DFT results

## γ-potassium nitrate
DFT (PBEsol) results
lattice constant a: 5.410 Å
lattice constant c: 9.008 Å
density: 2.206 g/cm³
mean distance to the nearest neighbour: 1.563 Å
experiment: a = 5.47, c = 8.992 Å (298 K, diffraction); KNO3 (niter, orthorhombic, Pnma): density = 2.1 g/cm³

## CuAu-I-type MnPd
r2SCAN meta-GGA results
lattice constant a: 2.892 Å
lattice constant c: 3.559 Å
density: 9.005 g/cm³
mean distance to the nearest neighbour: 2.710 Å
experiment: a = 2.877, c = 3.585 Å (diffraction)